Calculated properties

Compound	Symmetry	Case	Theory	Mean atomic volume [Å³/atom]	observed
delafossite CuGaO2	R-3m	-	r2SCANh	10.8	volume = 11.32 Å³/atom (diffraction)
Lu2O2Se	P-3m1	-	PBE	16.6	-
Li2PbMgO4	I-4m2, tetragonal	-	r²SCAN	10.4	-
Ni3Pd	R-3m	-	r²SCAN	11.8	-
KSrTaTcO6	F-43m, cubic	-	r2SCAN+rVV10	12.5	-
ScTaN2	P63/mmc	-	r²SCAN	10.7	-
NdMnSiH	P4/nmm, tetragonal	-	r²SCAN	16.2	-
Ba4Ac2GeTe5	P-3m1	-	r2SCAN+rVV10	40.6	-
HfFeSb	F-43m, cubic	-	PBE	19.2	-
Pd9Al	Cmmm, orthorhombic	-	PBE	15.1	-
indium zinc sulfide	Cmc2_1, orthorhombic	-	PBE	21.9	ZnIn2S4 (R3m): volume = 22.65 Å³/atom (diffraction)
LiVO3	P21/m	no spin	r²SCAN	9.7	-